r2SCAN+SOC gives the iron copper phosphide FeCuP [P4/nmm] a density of states within about 0.2 eV of the Fermi level of 0.446 states/eV per atom. HISS gives HfPtAg2 [I4/mmm] a density of states within about 0.2 eV of the Fermi level of 0.264 states/eV per atom and a mean Fermi velocity of 6.855 10⁵ m/s. GAM predicts that TaAl5 intermetallic [Cm] has a density of states within about 0.2 eV of the Fermi level of 0.358 states/eV per atom. HISS+SOC predicts that LaAu2Zn2 intermetallic [I4/mmm] (+1% uniaxial strain along [001]) has a density of states within about 0.2 eV of the Fermi level of 0.463 states/eV per atom, an energy relative to the unstrained cell of 0.359 meV/atom and a uniaxial stress, positive in tension of 0.554 GPa. LAK gives the barium palladium tin silicide BaPdSnSi2 [I4mm] a density of states within about 0.2 eV of the Fermi level of 0.375 states/eV per atom. r2SCAN gives PtCu2Al [F-43m] a density of states within about 0.2 eV of the Fermi level of 0.305 states/eV per atom and a mean Fermi velocity of 10.54 10⁵ m/s. HISS predicts that the lanthanum carbide La5C [R-3m] has a density of states within about 0.2 eV of the Fermi level of 0.762 states/eV per atom. HISS predicts that CaGa3Al [I4mm] has a density of states within about 0.2 eV of the Fermi level of 0.159 states/eV per atom. OFR2 gives TiNbMo6 intermetallic [P4/mmm] a density of states within about 0.2 eV of the Fermi level of 0.610 states/eV per atom. PBEsol predicts that AgInSn intermetallic [Ima2] has a density of states within about 0.2 eV of the Fermi level of 0.406 states/eV per atom. r2SCAN gives C1 Ge4 Sn1 [I-4m2] (at 1 GPa) a density of states within about 0.2 eV of the Fermi level of 0.166 states/eV per atom. PBEsol gives Nb5Au intermetallic [P4/mmm] a density of states within about 0.2 eV of the Fermi level of 1.048 states/eV per atom. v2-sregTM gives Rh2NiAl [P4/mmm] a density of states within about 0.2 eV of the Fermi level of 0.940 states/eV per atom and a mean Fermi velocity of 2.750 10⁵ m/s. r2SCAN+rVV10 gives the tantalum palladium phosphide TaPd2P2 [P-3m1] a density of states within about 0.2 eV of the Fermi level of 0.450 states/eV per atom. HISS gives the barium cobalt antimonide BaCo2Sb2 [I4/mmm] (on the lattice of BaRh2Sb2) (remark: doubtful: the cell isn't fully relaxed) a density of states within about 0.2 eV of the Fermi level of 0.455 states/eV per atom, a spin polarisation near the Fermi level of -33.27 % and a largest spin moment on one atom of 2.357 μB. HSE06 predicts that ZrGe2 [Fddd] has a density of states within about 0.2 eV of the Fermi level of 0.267 states/eV per atom. SCAN gives TaPd6In intermetallic [P4/mmm] a density of states within about 0.2 eV of the Fermi level of 0.129 states/eV per atom. r2SCAN predicts that the magnesium copper tin telluride MgCu2SnTe4 [P-42m] has a density of states within about 0.2 eV of the Fermi level of 0.122 states/eV per atom. PBEsol+SOC predicts that AuIn2 intermetallic [Fm-3m] (+0.8% uniaxial strain along [111]) has a density of states within about 0.2 eV of the Fermi level of 0.345 states/eV per atom, a mean Fermi velocity of 10.89 10⁵ m/s, an energy relative to the unstrained cell of 0.170 meV/atom and a uniaxial stress, positive in tension of 0.439 GPa. PBEsol gives Mg3Nd [Fm-3m] a density of states within about 0.2 eV of the Fermi level of 2.450 states/eV per atom, a mean Fermi velocity of 1.044 10⁵ m/s, a spin polarisation near the Fermi level of 82.12 % and a largest spin moment on one atom of 3.404 μB. Experimentally, it has an ordered moment of 1.3 μB (for Nd, 2 K, neutron diffraction). optB86b-vdW predicts that VCrB2 [Amm2] has a density of states within about 0.2 eV of the Fermi level of 0.567 states/eV per atom and a mean Fermi velocity of 3.409 10⁵ m/s. HSE06 predicts that NiAgAl2 [R3m] has a density of states within about 0.2 eV of the Fermi level of 0.276 states/eV per atom and a mean Fermi velocity of 7.799 10⁵ m/s. LDA predicts that MnSeF [P3m1] (+2.25% shear strain between [11-20] and [1-100]) has a density of states within about 0.2 eV of the Fermi level of 0.440 states/eV per atom, a mean Fermi velocity of 2.640 10⁵ m/s, a spin polarisation near the Fermi level of 64.09 %, a largest spin moment on one atom of 3.821 μB, an energy relative to the unstrained cell of 0.645 meV/atom and a shear stress of 0.561 GPa. SCAN gives C2 N2 Nb1 Ti3 [P4mm] (on the lattice of Ti3VC2N2) a density of states within about 0.2 eV of the Fermi level of 0.345 states/eV per atom. LDA (VWN) gives MgZrCo intermetallic [Cmcm] a density of states within about 0.2 eV of the Fermi level of 0.693 states/eV per atom. r2SCAN+SOC predicts that the molybdenum germanide Mo2Ge [P4/nmm] has a density of states within about 0.2 eV of the Fermi level of 0.741 states/eV per atom. optB86b-vdW+SOC gives PtCo3 [Pm-3m] a density of states within about 0.2 eV of the Fermi level of 1.250 states/eV per atom, a largest spin moment on one atom of 1.735 μB and a largest orbital moment on one atom, in size of 0.085 μB. optB88-vdW gives sudovikovite (PtSe2) (+2.25% shear strain between [11-20] and [0001]) a density of states within about 0.2 eV of the Fermi level of 0.195 states/eV per atom, a mean Fermi velocity of 3.511 10⁵ m/s, an energy relative to the unstrained cell of 0.761 meV/atom and a shear stress of 0.475 GPa. HISS predicts that WAl5 intermetallic [R32] (+3.6% uniaxial strain along [1-100]) has a density of states within about 0.2 eV of the Fermi level of 0.207 states/eV per atom, an energy relative to the unstrained cell of 9.556 meV/atom and a uniaxial stress, positive in tension of 5.422 GPa. rSCAN gives the tantalum aluminum germanide Ta6AlGe [Pm-3] a density of states within about 0.2 eV of the Fermi level of 1.205 states/eV per atom. PBEsol predicts that the aluminum bismuth sulfide AlBiS2 [P2/c] has a density of states within about 0.2 eV of the Fermi level of 0.121 states/eV per atom. PBEsol predicts that the titanium carbide Ti4C [I41/amd] has a density of states within about 0.2 eV of the Fermi level of 1.129 states/eV per atom, a shear modulus (Hill average) of 42.01 GPa, a Young's modulus (Hill average) of 115.6 GPa, an elastic constant C11 of 284.2 GPa, an elastic constant C12 of 83.64 GPa and an elastic constant C13 of 112.1 GPa.